Simulation summary

r²SCAN gives the V-Pd-Cu compound VPd2Cu (space group Fmmm, No. 69) a lattice parameter a of 5.448 Å, a b-axis length of 5.451 Å, a cell parameter along the c axis of 7.448 Å, a density ρ of 9.829 g/cm3 and a mean nearest-neighbour (NN) spacing of 2.679 Å. r²SCAN predicts that the W-Ni compound WNi2 (space group Cmcm, No. 63) ((001) biaxial strain, ε = -1%) has a lattice parameter a of 2.578 Å, a b-axis length of 13.29 Å, a cell parameter along the c axis of 4.199 Å, a density ρ of 13.90 g/cm3, a mean nearest-neighbour (NN) spacing of 2.526 Å and a shortest center-to-vertex distance in the W coordination polyhedron of 2.525 Å. HSE06 predicts that stannite-type CuMn2InSe4 (space group I-42m) (-0.5% uniaxial strain along [110]) has a lattice parameter a of 5.852 Å, a cell parameter along the c axis of 11.81 Å, a density ρ of 4.960 g/cm3, a mean nearest-neighbour (NN) spacing of 2.502 Å, a shortest center-to-vertex distance in the In coordination polyhedron of 2.600 Å and a maximum distance from In to its first-shell neighbors of 2.602 Å. Experimentally, unstrained CuMn2InSe4 (I-42m) has a = 5.811, c = 11.574 Å (powder X-ray diffraction). PBEsol gives the Co-Ni-Pt compound CoNi3Pt4 (space group I4/mmm, No. 139) a lattice parameter a of 5.357 Å, a cell parameter along the c axis of 7.176 Å, a density ρ of 16.38 g/cm3 and a mean nearest-neighbour (NN) spacing of 2.609 Å. r²SCAN gives Ca2Ni6SnC (space group R-3m) (+1.2% biaxial strain in the (0001) plane) a lattice parameter a of 5.409 Å, a cell parameter along the c axis of 17.98 Å, a density ρ of 6.158 g/cm3, a mean nearest-neighbour (NN) spacing of 2.159 Å, a shortest center-to-vertex distance in the C coordination polyhedron of 1.893 Å and a maximum distance from C to its first-shell neighbors of 1.893 Å. r2SCAN+D3(BJ) gives VMo3S2Se6 (space group Pm, No. 6) ((001) biaxial strain, ε = -1.2%) a lattice parameter a of 5.602 Å, a b-axis length of 3.230 Å, a cell parameter along the c axis of 12.76 Å, a density ρ of 6.307 g/cm3, a mean nearest-neighbour (NN) spacing of 2.454 Å and a shortest center-to-vertex distance in the V coordination polyhedron of 2.453 Å. HSE06 predicts that the aluminum gallium selenide Al3GaSe6 (space group Cm, No. 8) ((001) biaxial strain, ε = +3%) has a lattice parameter a of 13.58 Å, a b-axis length of 7.297 Å, a cell parameter along the c axis of 7.105 Å, a density ρ of 3.534 g/cm3, a mean nearest-neighbour (NN) spacing of 2.383 Å and a shortest center-to-vertex distance in the Se coordination polyhedron of 2.344 Å. r²SCAN predicts that the Cd-Sn-Bi compound CdSnBi2 (space group Fm-3m, No. 225) has a lattice parameter a of 7.715 Å, a density ρ of 9.390 g/cm3 and a mean nearest-neighbour (NN) spacing of 3.341 Å. r²SCAN predicts that NbTiGe2Si2 (space group C2, No. 5) has a lattice parameter a of 4.899 Å, a b-axis length of 8.514 Å, a cell parameter along the c axis of 4.993 Å, a density ρ of 6.255 g/cm3, a mean nearest-neighbour (NN) spacing of 2.581 Å and a β (conventional cell) of 119.3 degrees. r²SCAN predicts that the indium chromium oxide InCrO2 (space group C2/m, No. 12) ((010) biaxial strain, ε = -1.5%) has a lattice parameter a of 5.073 Å, a b-axis length of 3.029 Å, a cell parameter along the c axis of 6.654 Å, a density ρ of 6.670 g/cm3, a mean nearest-neighbour (NN) spacing of 2.042 Å and a shortest center-to-vertex distance in the In coordination polyhedron of 2.216 Å. r²SCAN predicts that Mo2Ti2CN (space group Imm2, No. 44) has a lattice parameter a of 4.179 Å, a b-axis length of 4.271 Å, a cell parameter along the c axis of 8.502 Å, a density ρ of 6.864 g/cm3, a mean nearest-neighbour (NN) spacing of 2.035 Å and a shortest center-to-vertex distance in the Ti coordination polyhedron of 2.006 Å. r2SCAN+D3(BJ) predicts that Nb3TeI7 (space group P3m1, No. 156) (+0.8% uniaxial strain parallel to [11-20]) has a lattice parameter a of 7.671 Å, a cell parameter along the c axis of 6.937 Å, a density ρ of 6.052 g/cm3, a mean nearest-neighbour (NN) spacing of 2.808 Å, a shortest center-to-vertex distance in the Nb coordination polyhedron of 2.706 Å and a maximum distance from Nb to its first-shell neighbors of 3.069 Å. r²SCAN predicts that the lanthanum indium mercury sulfide LaInHgS3 (space group Cmcm, No. 63) (-0.5% uniaxial strain parallel to [100]) has a lattice parameter a of 4.257 Å, a b-axis length of 14.84 Å, a cell parameter along the c axis of 10.76 Å, a density ρ of 5.380 g/cm3, a mean nearest-neighbour (NN) spacing of 2.590 Å and a shortest center-to-vertex distance in the In coordination polyhedron of 2.760 Å. r²SCAN predicts that the iron silicide Fe11Si (space group Cmmm, No. 65) (at a pressure of 3 GPa) has a lattice parameter a of 4.008 Å, a b-axis length of 12.05 Å, a cell parameter along the c axis of 5.643 Å, a density ρ of 7.827 g/cm3, a mean nearest-neighbour (NN) spacing of 2.444 Å and a shortest center-to-vertex distance in the Fe coordination polyhedron of 2.438 Å. r²SCAN gives Lu4AsTe3 (space group Cmmm, No. 65) (at a pressure of 1 GPa) a lattice parameter a of 8.468 Å, a b-axis length of 11.88 Å, a cell parameter along the c axis of 4.155 Å, a density ρ of 9.196 g/cm3, a mean nearest-neighbour (NN) spacing of 2.862 Å and a shortest center-to-vertex distance in the Te coordination polyhedron of 2.975 Å. r²SCAN gives X2-Y2SiO5 (space group C2/c) (-1% biaxial strain in the (001) plane) a lattice parameter a of 14.30 Å, a b-axis length of 6.674 Å, a cell parameter along the c axis of 10.45 Å, a density ρ of 4.488 g/cm3, a mean nearest-neighbour (NN) spacing of 1.841 Å and a shortest center-to-vertex distance in the Y coordination polyhedron of 2.200 Å. Experiment gives Y2SiO5 (C2/c) a = 14.406, b = 6.728, c = 10.421 Å (diffraction, on the paper's own axes). Experiment gives unstrained Y2SiO5 (C2/c) a density of 4490 kg/m³ (I2/a setting). r²SCAN gives the zirconium vanadium carbide Zr5VC6 (space group C2/m, No. 12) a lattice parameter a of 5.668 Å, a b-axis length of 9.819 Å, a cell parameter along the c axis of 5.668 Å, a density ρ of 6.468 g/cm3, a mean nearest-neighbour (NN) spacing of 2.269 Å and a β (conventional cell) of 109.5 degrees. HSE06 predicts that SnZrO3 (space group Amm2) (-0.5% biaxial strain in the (010) plane) has a lattice parameter a of 4.044 Å, a b-axis length of 5.922 Å, a cell parameter along the c axis of 6.005 Å, a density ρ of 5.957 g/cm3, a mean nearest-neighbour (NN) spacing of 2.041 Å and a shortest center-to-vertex distance in the O coordination polyhedron of 2.001 Å. r²SCAN gives CuAlF4 (space group P-43m) (at 6 GPa) a lattice parameter a of 4.223 Å, a density ρ of 3.670 g/cm3, a mean nearest-neighbour (NN) spacing of 1.720 Å, a shortest center-to-vertex distance in the Al coordination polyhedron of 1.666 Å, a maximum distance from Al to its first-shell neighbors of 1.666 Å and a (V − V_0)/V_0 of -7.302 %. r²SCAN gives LaCrO4 (lanthanum chromate(V)) (space group I41/a, No. 88) (ISPIN = 1) a lattice parameter a of 5.186 Å, a cell parameter along the c axis of 11.93 Å, a density ρ of 5.279 g/cm3 and a mean nearest-neighbour (NN) spacing of 1.844 Å. r²SCAN predicts that the gallium titanium oxide Ga4TiO8 (space group C2/m, No. 12) has a lattice parameter a of 12.26 Å, a b-axis length of 3.032 Å, a cell parameter along the c axis of 9.517 Å, a density ρ of 5.167 g/cm3, a mean nearest-neighbour (NN) spacing of 1.878 Å and a β (conventional cell) of 124.3 degrees. r2SCAN+rVV10 predicts that the molybdenum platinum selenide MoPt3Se8 (space group C2/m, No. 12) has a lattice parameter a of 22.44 Å, a b-axis length of 3.647 Å, a cell parameter along the c axis of 6.494 Å, a density ρ of 8.533 g/cm3, a mean nearest-neighbour (NN) spacing of 2.520 Å and a β (conventional cell) of 106.0 degrees. r²SCAN predicts that In4GaN5 (space group I-4) (-1.2% biaxial strain in the (001) plane) has a lattice parameter a of 7.640 Å, a cell parameter along the c axis of 4.976 Å, a density ρ of 6.849 g/cm3, a mean nearest-neighbour (NN) spacing of 2.051 Å, a shortest center-to-vertex distance in the N coordination polyhedron of 1.958 Å and a maximum distance from N to its first-shell neighbors of 2.163 Å. r²SCAN predicts that the V-Co compound VCo7 (space group P-6m2, No. 187) (remark: doubtful) has a lattice parameter a of 4.992 Å, a cell parameter along the c axis of 4.019 Å, a density ρ of 8.870 g/cm3 and a mean nearest-neighbour (NN) spacing of 2.462 Å. r²SCAN predicts that TiNbW2Al12 (space group Pmmm) (+0.5% uniaxial strain along [100]) has a lattice parameter a of 3.823 Å, a b-axis length of 7.605 Å, a cell parameter along the c axis of 8.391 Å, a density ρ of 5.665 g/cm3, a mean nearest-neighbour (NN) spacing of 2.689 Å and a shortest center-to-vertex distance in the Al coordination polyhedron of 2.674 Å. PBEsol gives the Fe-Pt-Au-Ir compound Fe2PtAu3Ir2 (space group Pmmm, No. 47) ((010) biaxial strain, ε = +0.8%) a lattice parameter a of 3.962 Å, a b-axis length of 3.891 Å, a cell parameter along the c axis of 7.737 Å, a density ρ of 17.85 g/cm3, a mean nearest-neighbour (NN) spacing of 2.727 Å and a shortest center-to-vertex distance in the Au coordination polyhedron of 2.728 Å. r2SCAN+rVV10 predicts that the tin bismuth sulfide SnBi4S7 (space group P-3m1, No. 164) has a lattice parameter a of 4.030 Å, a cell parameter along the c axis of 22.06 Å, a density ρ of 6.312 g/cm3 and a mean nearest-neighbour (NN) spacing of 2.786 Å. PBEsol gives Co2PdNi2 (space group C2/m) a lattice parameter a of 8.311 Å, a b-axis length of 2.538 Å, a cell parameter along the c axis of 6.193 Å, a density ρ of 10.02 g/cm3, a mean nearest-neighbour (NN) spacing of 2.429 Å and a β (conventional cell) of 119.9 degrees. r²SCAN gives the Pt-Sn compound Pt2Sn3 (space group P21/m, No. 11) ((010) biaxial strain, ε = +1.5%) a lattice parameter a of 6.689 Å, a b-axis length of 3.861 Å, a cell parameter along the c axis of 8.923 Å, a density ρ of 10.78 g/cm3, a mean nearest-neighbour (NN) spacing of 2.687 Å and a shortest center-to-vertex distance in the Pt coordination polyhedron of 2.665 Å. r²SCAN predicts that the sodium mercury bromide Na2HgBr4 (space group Cmmm, No. 65) has a lattice parameter a of 8.400 Å, a b-axis length of 11.85 Å, a cell parameter along the c axis of 4.145 Å, a density ρ of 4.556 g/cm3 and a mean nearest-neighbour (NN) spacing of 2.879 Å. HSE06+D3 gives BrI (space group Cmcm, No. 63) a lattice parameter a of 7.464 Å, a b-axis length of 5.304 Å, a cell parameter along the c axis of 8.497 Å, a density ρ of 4.084 g/cm3, a mean nearest-neighbour (NN) spacing of 2.713 Å and a shortest center-to-vertex distance in the Br coordination polyhedron of 2.713 Å. In the lab, BrI (Cmc21) shows a density of 4.415 g/cm³ (273 K). r2SCAN+D3(BJ) predicts that TiHf3S4Se4 (space group P-3m1, No. 164) has a lattice parameter a of 3.635 Å, a cell parameter along the c axis of 24.00 Å, a density ρ of 6.210 g/cm3 and a mean nearest-neighbour (NN) spacing of 2.571 Å.